At the HSE level, a 2D sheet of GeSb2SeTe3 (uniaxial ε = +0.5% along the shortest lattice translation) (remark: doubtful: the k-points may have missed a band edge, or a crossing of bands) shows a theoretical band gap of 0.45 eV.

According to GGA-PBEsol, bismuth scandate (R3m) has an effective mass of electrons of 0.44 m0.

At the PBE+U level, Ca4Mn6MoO16 (Fmm2) shows a cell volume per atom of 16.0 Å3/atom.

At the AM05 level, Ag3Zn (Pm-3m) (remark: without LO-TO splitting) shows a highest phonon wavenumber at q = 0 (without LO–TO splitting) of 198 cm⁻¹.

According to GGA-PBEsol, Na6ZnSn2 (C2/m) has a DOS within ~0.2 eV of EF of 0.111 states/eV per atom.

According to SevenNet-l3i5 (machine-learned potential), diamond cubic silicon (Fd-3m) has a Vickers hardness HV from an empirical formula of 7.273 GPa, an isotropic aggregate VP of 8.284 km/s, a shear sound speed (polycrystalline) of 4.593 km/s and a ΘD (elastic) of 557.2 K. When it is measured, the Knoop hardness is 11.28 GPa (cubic, 298 K), the longitudinal speed of sound is 9.2 km/s, the transverse speed of sound is 5.5 km/s and the Debye temperature is 625 K (approximate value).

According to GW (G0W0@PBE), BaCaOSe (P4/mmm) (at 4.5 GPa) has a theoretical band gap of 2.69 eV.

At the MACE-MPA-0 (machine-learned potential) level, SrPd2Ga2 (I4/mmm) shows a cell volume per atom of 20.9 Å3/atom.

At the PBE+D3(BJ) level, ordered W0.5Mo0.5S0.5Se1.5 (Cm) shows a low-frequency dielectric constant of 13.9.

According to optB88-vdW, a 2D sheet of ordered W0.5Mo0.5O2 has an effective mass of electrons of 0.43 m0.

According to r2SCAN+D3(BJ), Zr2Se3Te (Cm) (+1% biaxial strain in the (100) plane, other dimensions held) has an energy difference ΔE with respect to the unstrained lattice of 1.947 meV atom⁻¹ and an average in-plane normal stress (+ tensile, − compressive) of 1.209 GPa.

According to GGA-PBE, Fe3Co2Pt (P-3m1) (keeping the Fe3Co2Ni lattice) has a theoretical band gap of 0.00 eV.

According to r2SCAN+rVV10, C11b Ti2Pd has a cell volume per atom of 15.8 Å3/atom. In the lab, Ti2Pd (I4/mmm) shows a volume of 16.00 Å³/atom (diffraction).

According to SevenNet-0 (machine-learned potential), ordered In0.5Ga0.5AlO3 (Cm) ((010)-plane biaxial strain: -3%) has a cell volume per atom of 10.9 Å3/atom.

At the PBE+D3(BJ) level, ordered SnS1.5Se0.5 (Cm) (ordering with Cm symmetry, 42% of pairs unlike) shows an E_f of -0.50 eV atom⁻¹.

According to GGA-PBEsol, NbWCo4 (F-43m) has a mass per unit volume of 11.91 g/cc, a ⟨dNN⟩ of 2.459 Å, a length of lattice vector a of 6.586 Å and a mean W-site bond distance (CN = 16) of 2.760 Å.

According to GGA-PBE, MgTi11Si8 (P4/m) ((001)-plane biaxial strain: -0.8%) has a cell volume per atom of 15.3 Å3/atom.

At the GGA-PBEsol level, TaTi4C5 (R-3m) ((0001)-plane biaxial strain: +0.75%) shows a lattice strain Δd/d0 of the (0001) planes of -0.436 %.

At the GGA-PBEsol level, Ge3SiO8 (Pmm2) (remark: doubtful: it includes the strain energy of another functional's geometry) shows an E_f of -2.00 eV atom⁻¹.

According to GGA-PBE, cesium strontium bromide (Pnma) ((001)-plane biaxial strain: +3%) (remark: doubtful) has a hole effective mass (harmonic mean over directions) of 2.916 m0.

At the GGA-PBE level, PbZrO3 (Amm2) shows a cell volume per atom of 15.0 Å3/atom. Experiment gives it a volume of 14.36 Å³/atom (diffraction).

According to GGA-PBEsol, ordered PtGe0.25Si0.75 (R3) (keeping the Ni4GeSi3 lattice) has a DOS within ~0.2 eV of EF of 0.254 states/eV per atom.

At the GGA-PBE level, YCoB4 (Pbam) shows a cell volume per atom of 9.5 Å3/atom.

At the GGA-PBEsol level, ordered Sn0.5Si0.5 (F-43m) (-4.5% equibiaxial strain in (111), other strain components zero) (remark: without LO-TO splitting) shows a highest phonon wavenumber at q = 0 (without LO–TO splitting) of 376 cm⁻¹.

According to GGA-PBEsol, KCuNbN2 (P-4m2) ((100)-plane biaxial strain: -0.8%) has a DOS within ~0.2 eV of EF of 0.522 states/eV per atom, an energy difference ΔE with respect to the unstrained lattice of 0.865 meV atom⁻¹ and an average in-plane normal stress (+ tensile, − compressive) of -0.847 GPa.

At the r2SCANh level, hexagonal boron nitride ((0001)-plane biaxial strain: +2.4%) shows a theoretical direct band gap of 4.690 eV. When BN (hexagonal (layered), P63/mmc) is measured, the smallest direct gap is 6.42 eV (film, 300 K, photocurrent excitation spectroscopy).

At the PET-OMat-S (machine-learned potential) level, Au3InSb (P2/m) shows a cell volume per atom of 23.0 Å3/atom.

According to MACE-MPA-0 (machine-learned potential), ordered W0.75Mo0.25C (Amm2) (+0.75% uniaxial strain parallel to [100]) has a cell volume per atom of 10.3 Å3/atom.

According to PET-MAD-S 1.6 (machine-learned potential), PbCd2S3 (Cmmm) has a cell volume per atom of 25.3 Å3/atom.

At the GGA-PBEsol level, Li2FeS3 (C2/m) shows an E_f of -0.83 eV atom⁻¹.

At the Tersoff (force field) level, ordered Ge0.375Si0.625 (Cm) (-0.75% uniaxial strain parallel to [100]) (remark: without LO-TO splitting) shows a highest phonon wavenumber at q = 0 (without LO–TO splitting) of 515 cm⁻¹.

According to rSCAN, ScAl3O6 (R3) ((0001)-plane biaxial strain: -0.5%) has an effective mass of electrons of 2.62 m0.